{"formula": "HfV2O6", "sg": "C222", "case": "without spin polarization", "xc": "DFT (LDA)", "calculated E_gap [eV]": 0.00}
{"formula": "Ni2InBi", "sg": "Pmm2", "case": "under 4 GPa", "xc": "optB88-vdW", "density of states within about 0.2 eV of the Fermi energy [states/eV per atom]": 0.417, "Fermi-surface average of vF [10⁵ m/s]": 5.352}
{"formula": "GaSb", "sg": "R-3m", "xc": "rev-vdW-DF2", "density of states within about 0.2 eV of the Fermi energy [states/eV per atom]": 0.049}
{"formula": "La2YLuO6", "sg": "Pm", "xc": "HSE03", "calculated E_gap [eV]": 5.21}
{"formula": "GeBiGaSe4", "sg": "I-4m2", "xc": "PET-OMAD-S (machine-learned potential)", "formation energy from the elements [eV atom⁻¹]": -0.21}
{"formula": "CaAgAs", "sg": "P-62m", "experimental value": "volume 21.32 Å³/atom (diffraction)", "xc": "DFT (PBE)", "atomic volume [Å³/atom]": 21.8}
{"formula": "Ba2LaTaO6", "sg": "P4/mmm", "xc": "AM05", "formation energy from the elements [eV atom⁻¹]": -3.01}
{"formula": "ZrGeSi2O8", "sg": "P3m1", "xc": "revTPSS", "remark": "doubtful: it includes the strain energy of another functional's geometry", "formation energy from the elements [eV atom⁻¹]": -2.47}
{"formula": "Mg2GeSiN4", "sg": "P2_1", "case": "under biaxial strain of -1% in the (010) plane", "xc": "DFT (PBEsol)", "calculated E_gap [eV]": 3.56}
{"formula": "Mg2SiO4", "sg": "Pbam", "experimental value": "Mg2SiO4 (forsterite, Pnma): band gap 8.7 eV (300 K, normal-incidence specular reflectance)", "xc": "HSE06@PBE", "calculated Eg^dir [eV]": 6.584}
{"formula": "CoF2", "sg": "P4_2/mnm", "case": "under biaxial strain of +0.8% in the (001) plane", "xc": "HSE03", "net magnetic moment μ [μB/atom]": 1.00}
{"formula": "NaAgAl2S4", "sg": "C2/m", "case": "under 1 GPa", "xc": "DFT (PBE)", "atomic volume [Å³/atom]": 17.9}
{"formula": "Na3In", "sg": "I4/mmm", "case": "under 2 GPa", "xc": "DFT (PBEsol)", "volume strain εV [%]": -10.02}
{"formula": "CoAg", "sg": "P-6m2", "case": "without spin polarization", "xc": "revPBE", "calculated E_gap [eV]": 0.00}
{"formula": "LaZnSb2", "sg": "P4/nmm", "xc": "DFT (LDA)", "lowest q = 0 optical phonon frequency ν_opt (minus sign if imaginary) [1/cm]": 56.19}
{"formula": "Zr2SiGe3N8", "sg": "Cm", "xc": "PET-OMAD-S (machine-learned potential)", "bulk modulus [GPa]": 203}
{"formula": "In4Ga4S3Se5", "sg": "P3m1", "xc": "PBE+D3(BJ)", "effective mass of electrons [m₀]": 0.12}
{"formula": "MgZnO2", "sg": "P-4m2", "case": "under 15 GPa", "experimental value": "Mg0.5Zn0.5O (alloy): band gap 4.5 eV (film, metastable solid solution)", "xc": "GW (G0W0 from PBEsol)", "calculated E_gap [eV]": 4.07}
{"formula": "CoNiF4", "sg": "Cmmm", "case": "under biaxial strain of +3.6% in the (001) plane", "xc": "LDA+U", "remark": "doubtful: the cell isn't fully relaxed", "largest single-site spin moment (m_max) [μB]": 2.695, "total energy per atom referenced to zero strain [meV atom⁻¹]": 2.174, "direction-averaged in-plane stress σip (positive for tension) [GPa]": 5.143}
{"formula": "Pt2PdNiSi4", "sg": "Pm", "case": "+2% uniaxial strain along [001]", "xc": "PET-OMat-S (machine-learned potential)", "atomic volume [Å³/atom]": 14.6}
{"formula": "LaRu2Si2", "sg": "I4/mmm", "xc": "DFT (LDA)", "atomic volume [Å³/atom]": 17.1}
{"formula": "Ge2SbInS5", "sg": "P3m1", "xc": "r²SCAN+rVV10", "atomic volume [Å³/atom]": 22.1}
{"formula": "CrFePt2Cd2", "sg": "R3m", "xc": "PET-OMat-S (machine-learned potential)", "remark": "not the ground state", "lowest q = 0 optical phonon frequency ν_opt (minus sign if imaginary) [1/cm]": 34.22}
{"formula": "Cs3Bi", "sg": "Fm-3m", "xc": "hybrid DFT (HSE06)", "calculated Eg^dir [eV]": 1.432}
{"formula": "NiHI", "sg": "P6_3/mmc", "xc": "SevenNet-0 (machine-learned potential)", "remark": "doubtful: it relaxed to a cell whose proportions differ from the given one's by over 8%", "lowest q = 0 optical phonon frequency ν_opt (minus sign if imaginary) [1/cm]": -356.3}
{"formula": "Y2Sc2InGa2N7", "sg": "Imm2", "xc": "HSEsol", "calculated E_gap [eV]": 2.10}
{"formula": "Zn2SnGeO6", "sg": "R3", "case": "+1.5% biaxial strain in the (0001) plane", "xc": "DFT (PBEsol)", "effective mass of electrons [m₀]": 0.19}
{"formula": "TiYTa2O8", "sg": "C2", "xc": "SevenNet-l3i5 (machine-learned potential)", "remark": "without LO-TO splitting", "maximum zone-center phonon frequency (no LO-TO splitting) [1/cm]": 751}
{"formula": "Al2TaNbN4O2", "sg": "P1", "case": "under biaxial strain of -2% in the (001) plane", "xc": "DFT (PBE)", "remark": "doubtful", "effective mass of electrons [m₀]": 3.41}
{"formula": "InGaAlAs3", "sg": "Cm", "case": "Cm order with 57% unlike pairs", "xc": "DFT (PBEsol)", "effective mass of electrons [m₀]": 0.05}
{"formula": "GeSi2N4", "sg": "Pm", "case": "+3% uniaxial strain along [010], other dimensions held", "xc": "PET-OMAD-S (machine-learned potential)", "total energy per atom referenced to zero strain [meV atom⁻¹]": 13.78, "uniaxial stress (tension positive) [GPa]": 12.96}
{"formula": "hexagonal CdTe", "sg": "P6_3mc", "experimental value": "CdTe (F-43m): shear modulus 14.2 GPa, Young's modulus 36.5 GPa (polycrystal, 298 K, hot-pressed Irtran)", "xc": "DFT (PBEsol)", "shear modulus (VRH average) [GPa]": 14.10, "Hill Young's modulus EH [GPa]": 38.04, "C11 [GPa]": 61.81, "C12 [GPa]": 34.71, "C13 [GPa]": 28.16}